TiAl3-type Pd₃Ta was studied in HSE06 hybrid DFT, where its energy of formation equals -0.58 eV/atom. In the lab, it shows a formation enthalpy of -144.4 kJ/mol (direct synthesis calorimetry at 1473 K).

Within r2SCAN+U, SrM (SrFe₁₂O₁₉) [P6₃/mmc, #194] is found to have a net moment of 0.62 μB/atom. When it is measured, the saturation moment per atom is 0.631 μB (M-type hexagonal ferrite, low temperature).

Within GGA-PBE, CsMnBr3 [P63/mmc] is found to have an energy of formation of -1.25 eV/atom.

cadmium tin diphosphide chalcopyrite (using the r2SCAN-rVV10 relaxed structure) was studied in r2SCANh, where its calculated least direct gap equals 1.30 eV. When it is measured, the band gap is 1.16 eV (chalcopyrite, 300 K, direct, undoped).

Within r2SCAN meta-GGA, hexagonal rhenium diboride [P6₃/mmc, #194] is found to have a lattice constant a of 2.902 Å. In experiments on ReB2 (P63/mmc), a = 2.899, c = 7.493 Å (synchrotron powder XRD).

B1 yttrium(III) nitride was studied in r2SCAN meta-GGA, where its calculated band gap equals 0.58 eV. In the lab, it shows a band gap of 1.5 eV.

spinel cadmium dichromium tetraoxide was studied in PBE0 (remark: without LO-TO splitting), where its top optical phonon equals 706 cm-1. Experiment gives it a highest zone-centre phonon of 647 cm⁻¹ (cubic spinel, single crystal, 290 K, Raman scattering).

columbite manganese(II) niobate was studied in GGA-PBEsol, where its energy of formation equals -2.45 eV/atom.

ytterbium(III) phosphate (YbPO₄) [I4₁/amd, #141] was studied in DFT-LDA, where its lattice constant a equals 6.744 Å and its lattice constant c equals 5.931 Å. When it is measured, a = 6.824, c = 5.98 Å (zircon).

minium (trilead tetraoxide) (at the r2SCAN geometry) was studied in evGW0, where its calculated band gap equals 2.64 eV. Experiment gives it a band gap of 2.14 eV (red lead).

Within LAK, CsCl-type AlPd is found to have a volume of 14.7 Å³/atom.

Within revTPSS, VCl3 [R-3] (remark: it relaxed far from the starting structure) is found to have a lattice constant a of 6.139 Å and a lattice constant c of 22.193 Å. In experiments on it, a = 6.012 Å (BiI3 type).